DFT results

ReOCl4 in I4, N substituting for O, 1 in 5
functional: r2SCAN+rVV10
total spin moment per cell: 4 μB
largest atomic spin magnetic moment: 0.400 μB

tantalum vanadium silicide TaVSi in P-62m
functional: LDA
N(E) within ~0.4 eV of E_F: 0.983 states/eV per atom
spin polarization P close to the Fermi level: -0.65 %
largest atomic spin magnetic moment: 0.140 μB

Nb-Au compound Nb2Au, (100) slab, about 8 Å thick, with Zr for the outermost Nb
functional: AM05
remark: doubtful: the average over energy may be far from the value at the Fermi level itself, and can even change the other way
N(E) within ~0.2 eV of E_F: 0.989 states/eV per atom

cadmium mercury zinc telluride Cd4HgZnTe6 in R3, Hg_Te⁰ defect (next to 3 Cd and 1 Zn), 24-atom cell, from the pure elements
functional: HSE06
defect formation energy: 2.8 eV

Y2BiO2 in I4/mmm, Sn substituting for Bi, 1 in 5
functional: r²SCAN
N(E) within ~0.4 eV of E_F: 0.147 states/eV per atom

BeO in P42/mnm, Pt substituting for Be, 1 in 32
functional: rSCAN
total spin moment per cell: 2 μB
largest atomic spin magnetic moment: 1.285 μB

Rb2MoO2S2 in C2/c, (001) face, 4.2 Å film
functional: r²SCAN
surface energy γ: 0.2 J m⁻²

rocksalt YTe in Fm-3m
functional: rev-vdW-DF2
Poisson's ratio ν_H in the Hill approximation: 0.345
polycrystalline P-wave velocity: 3.945 km/s
transverse acoustic velocity v_T in polycrystalline form: 1.919 km/s
Debye temperature from elastic wave velocities: 208.5 K

Mg-Y-Sc compound MgY2Sc in P4mm, Vac_Y⁰ defect (next to 4 Sc and 8 Y), 32-atom cell, from the pure elements
functional: OFR2
remark: doubtful: it includes the strain energy of another functional's geometry
defect formation energy: 2.3 eV

stannite-type Cu2ZnGeSe4
functional: r2SCANh
remark: doubtful
theoretical largest gap near E_F: 0.777 eV
experiment: Cu2ZnGeSe4 (phase not stated): band gap = 1.6 eV (direct)

yttrium carbide Y3C2 in R-3m, (11-20) face, 3.6 Å film
functional: HSE06
remark: doubtful: it includes the strain energy of another functional's geometry
surface energy γ: 1.2 J m⁻²

V-Cr compound V5Cr4 in I4/mmm, (110) face, 18.4 Å film
functional: LDA
N(E) within ~0.2 eV of E_F: 1.018 states/eV per atom

hafnium tungsten molybdenum nitride HfW3Mo4N8 in Pm, Se_N defect (site 2 of 8), 1 in 16
functional: PBEsol
N(E) within ~0.4 eV of E_F: 0.381 states/eV per atom

Mn-Ni-Cu compound MnNiCu2 in I-4m2
functional: PBEsol+DMFT
theoretical band gap E_g: 0.0 eV

Ti-V-Mo-Co compound TiVMoCo in P4mm, (110) face, 6.4 Å film
functional: r²SCAN
WF: 4.5 eV

Mo4CP in I422
functional: PET-OMat-S (machine-learned potential)
volume per atom: 13 Å^3/atom

BaTaRuAs2 in I-4m2, Sn substituting for As, 1 in 10
functional: PBEsol
substitutional energy: 1.4 eV

beta-MoGe2 in I4/mmm, Cd substituting for Mo, 1 in 9
functional: LDA
N(E) within ~0.4 eV of E_F: 0.283 states/eV per atom

barium zirconium tin oxide Ba2ZrSnO6 in Fm-3m
functional: HSE06
theoretical largest gap near E_F: 5.931 eV
theoretical HOMO-LUMO energy gap ΔE_HL: 5.931 eV
experiment: BaZr0.5Sn0.5O3 (alloy, Pm-3m): band gap = 4.2 eV (UV-vis diffuse reflectance at room temperature)

yttrium antimonide Y2Sb in P4/nmm, (100) face, 4.4 Å film
functional: r²SCAN
surface energy γ: 1.0 J m⁻²

rubidium zinc phosphide RbZnP in P-6m2, (11-20) face, 8.1 Å film
functional: r2SCAN+D3(BJ)
E_vac − E_VBM: 3.5 eV

AuCu3-type TmPt3, (111) face, 4.7 Å film
functional: LDA (VWN)
remark: doubtful: it includes the strain energy of another functional's geometry
surface energy γ: 1.8 J m⁻²

titanium cobalt nickel silicide Ti4Co3NiSi4 in Pm
functional: r²SCAN
volume per atom: 13 Å^3/atom

La3Pt4Ga4 in C2/m, Ni substituting for Pt (6-fold site), 1 in 12
functional: optB88-vdW
N(E) within ~0.4 eV of E_F: 0.505 states/eV per atom

ordered CaSe0.8Te0.2 in I4/m, H_i⁰ defect, 30-atom cell
functional: HSE06
theoretical HOMO-LUMO energy gap ΔE_HL: 1.433 eV
total spin moment per cell: 1 μB
largest atomic spin magnetic moment: 0.454 μB

Sn3Ge5Se5Te3 in Cm, As_Se defect (site 1 of 4), 1 in 10
functional: vdW-DF-C09
remark: doubtful: it includes the strain energy of another functional's geometry
substitutional energy: 1.4 eV

Mg2STe in I-42d, (110) surface, 8.6 Å film
functional: PBEsol
surface energy γ: 0.5 J m⁻²

Sr2ZnPBi in Cmc21
functional: LDA
remark: doubtful: it includes the strain energy of another functional's geometry
formation energy per atom: -0.8 eV atom⁻¹

CdZn2O3 in I4/mmm, (110) surface, 6.7 Å film
functional: PBEsol
E_vac − E_VBM: 5.0 eV

In6P5As in C2, (100) face, 18.8 Å film
functional: r2SCAN+D3(BJ)-ATM
theoretical band gap E_g: 1.2 eV

hafnium vanadium nitride Hf2VN3 in P-3m1
functional: r2SCAN+SOC
remark: doubtful
N(E) within ~0.4 eV of E_F: 0.523 states/eV per atom

Zn-In compound Zn2In3 in P63/mmc, Hg_In defect (10-fold site), 1 in 18
functional: PBEsol
N(E) within ~0.4 eV of E_F: 0.370 states/eV per atom